{"compound": "post-perovskite CaTiO3", "space_group": "Cmcm", "system": "no spin", "method": "DFT-r2SCAN", "volume [Å³/atom]": 11, "lab value": "CaTiO3 (Pnma): volume 11.18 Å³/atom (298 K, diffraction)"}
{"compound": "Zr3N2I4", "space_group": "P3m1", "method": "r2SCAN+rVV10", "volume [Å³/atom]": 24}
{"compound": "CsNa2As", "space_group": "Fm-3m", "method": "DFT-r2SCAN", "volume [Å³/atom]": 29}
{"compound": "InBi2NaS4", "space_group": "Imma", "method": "r2SCAN+rVV10", "volume [Å³/atom]": 24}
{"compound": "AlAsCl8", "space_group": "F-43m", "method": "r2SCAN+D4", "volume [Å³/atom]": 29}
{"compound": "ScSCl", "space_group": "Pmmn", "method": "rev-vdW-DF2", "volume [Å³/atom]": 23}
{"compound": "B2CN2", "space_group": "Cm", "method": "r2SCAN+rVV10", "volume [Å³/atom]": 9}
{"compound": "LiInSi2As4", "space_group": "I-4", "method": "r2SCAN+rVV10", "volume [Å³/atom]": 23}
{"compound": "CuTaB4", "space_group": "P6/mmm", "method": "DFT-r2SCAN", "volume [Å³/atom]": 9}
{"compound": "Pt2TlNa3Se4", "space_group": "P2_1", "method": "DFT-r2SCAN", "volume [Å³/atom]": 24}
{"compound": "AcLiSb2Se", "space_group": "P2_1/m", "method": "r2SCAN+rVV10", "volume [Å³/atom]": 27}
{"compound": "Al2ZnZr", "space_group": "P4_2/mmc", "method": "DFT-r2SCAN", "volume [Å³/atom]": 17}